r2SCAN predicts that Na2Si2O5 (space group I4cm) has a net spin moment of 0.0 μB per atom.

r2SCAN gives Ba2HfNb4O9 (space group P4/mmm) a G of 116 GPa and a Young's modulus of 290 GPa.

r2SCAN gives the (101) surface plane of PtTa7Nb7WO40 (space group Cm) (remark: may be polar) a γ_surf of 1.0 J m⁻².

r2SCAN gives La6UN8 (space group Fm-3m) a bulk modulus of 127 GPa.

r²SCAN+rVV10 gives U3ScSb5 (space group P63/mcm) an atomic volume of 26 Å^3/atom. When U3ScSb5 (P63/mcm) is measured, the volume is 25.30 Å³/atom (293 K, diffraction).

HSE06 predicts that InGaS2 (space group R3m) has an enthalpy of formation of -0.7 eV per atom.

r²SCAN+rVV10 predicts that BeSb2 (space group C2/c) has an enthalpy of formation of 0.0 eV per atom.

PBEsol gives the (210) surface plane of Hf2TaSi2 (space group P4/mbm) a workfunction of 4.2 eV.

r2SCAN predicts that K2Sc6S9 (space group P-31m) has a net spin moment of 0.0 μB per atom.

r2SCAN predicts that BaSr9Be4Ti2N12 (space group P4/nmm) has an enthalpy of formation of -1.1 eV per atom.

r²SCAN+U gives ordered W0.5Mo0.5O3 (space group P3) a density ρ of 5.42 g/cc and an energy relative to competing phases of 14 meV per atom.

a calculation of effective masses (r²SCAN on HSE06's structure, without spin-orbit coupling) gives SrO (space group P63/mmc) an energy of the lowest opposite-spin conduction state above the conduction band minimum of 0.00 eV, an energy of the next band above the CBM at the same k-point, relative to the CBM of 3.74 eV, a smallest energy separation to the next band among states near the valence band maximum of 0.20 eV, a minimum eigenvalue of the hole effective-mass tensor of 0.47 m₀, a largest principal effective mass of holes of 3.82 m₀ and an energy separation between the VBM and the opposite-spin valence band edge of 0.00 eV.